{"formula": "HgSe", "sg": "P3221", "case": "-1.5% uniaxial strain along [1-100]", "xc": "SevenNet-l3i5 (machine-learned potential)", "remark": "without LO-TO splitting", "ω_max(Γ) [1/cm]": 216, "expt.": "unstrained HgSe (F-43m): highest zone-centre phonon = 132 cm⁻¹ (far-infrared reflectivity)"}
{"formula": "orthorhombic K2CaCdBiSb", "sg": "#24", "xc": "SevenNet-l3i5 (machine-learned potential)", "remark": "without LO-TO splitting", "ω_max(Γ) [1/cm]": 188}